r²SCAN gives Sc2Cu2In (P4/mbm) a formation enthalpy of -0.42 eV atom⁻¹.
VASP (PBE) predicts that the SV⁰ defect with cap-site C and back-site Sn in cubic SiC strained by (−2%, +2%, +2%) has a zero-field splitting D of 1515 MHz, a non-axial zero-field splitting parameter E of 178 MHz, an a_iso(¹³C) at C1 of 42.3 MHz and a dipolar coupling constant b for ¹³C on site C1 of 14.4 MHz.
r2SCAN+rVV10 gives the (10-11) surface of Yb2Th3 (P-3m1) a workfunction of 3.33 eV.
r²SCAN gives Rb2B9C2N7 (Cmcm) an atomic volume of 14.4 A^3/atom.
r2SCAN with independent particles and HSE06's gap predicts that YAlO3 (R-3c) (gap: HSE06, wavelength: 589, thickness: 500) has a difference in optical absorption threshold between polarizations of 0.04 eV, an α(589 nm) of 0.00 per μm, a high-frequency dielectric constant ε∞ in the independent-particle approximation of 3.69 and a V-number of 57.1. In the lab, YAlO3 (orthorhombic distorted perovskite (Pbnm), Pnma) shows an electronic permittivity of 3.7 (single crystal, along c, 300 K, spectroscopic ellipsometry).
r2SCAN+rVV10 predicts that TlOF (Pbcm) has an atomic volume of 13.7 A^3/atom.
r2SCAN+rVV10 gives CsNbB2O6 (Pmn2_1) an atomic volume of 14.5 A^3/atom. In experiments on CsNbB2O6 (Pmn21), the volume is 14.58 Å³/atom (diffraction).
r2SCAN+rVV10 predicts that CoRhO2(OH)2(101) (Pm) (spin-restricted) (remark: may be polar) has a surface energy per unit area of 1.84 J/m^2.
Our DFT code (r2SCAN) gives WS2 grown at 1100 °C (anion share 0.8) with Ta at a doping level of 10^20.61 cm⁻³ a log10 of the free hole concentration p in cm⁻³ of 20.61 and a supersaturation Δμ of -0.160 eV.
r2SCAN+rVV10 gives MnICl (Pmmn) an atomic volume of 29.7 A^3/atom.
r²SCAN gives ScNi4Cu (P-6m2) a D_calc of 7.50 g cm⁻³, a decomposition energy (negative if stable) of 47 meV/atom, an E_coh of 4.65 eV atom⁻¹ and a D(EF) of 0.90 per eV per atom.
r²SCAN predicts that the (001) surface of BaRh2B2H (I4mm) (another cut) has a surface energy per unit area of 0.93 J/m^2.